DFT results

compound & space group & system & method & average volume per atom [A^3/atom] & observed \\
\hline
NaLiNb2O6 & R3 & -1.2% biaxial strain in the (0001) plane & PBEsol & 11 & - \\
rhombohedral Ga₇AlP₂As₆ & R3, No. 146 & - & r²SCAN+D3(BJ) & 20 & - \\
tetragonal lithium tantalate & P4/mbm, No. 127 & - & MACE-MPA-0 (machine-learned potential) & 12 & LiTaO3 (R3c): volume 10.57 Å³/atom (293 K, diffraction) \\
gamma-silicon nitride & Fd-3m, No. 227 & - & PBE & 8 & Si3N4 (P63/m): volume 10.40 Å³/atom (295 K, diffraction) \\
rhombohedral BaSrF₂Cl₂ & R-3m, No. 166 & - & PET-MAD-S 1.6 (machine-learned potential) & 26 & - \\
cubic cesium hexafluoroaluminate & - & ε_[110] = +0.5%, uniaxial & PBEsol & 20 & unstrained Cs3AlF6 (Fm-3m): volume 20.26 Å³/atom (diffraction) \\
8H-ZnS & P63mc & - & PET-OMAD-S (machine-learned potential) & 19 & volume 19.71 Å³/atom (8-layer polytype, diffraction) \\
tetragonal Ni₉HgTl₂ & I4mm, No. 107 & - & PBE & 13 & - \\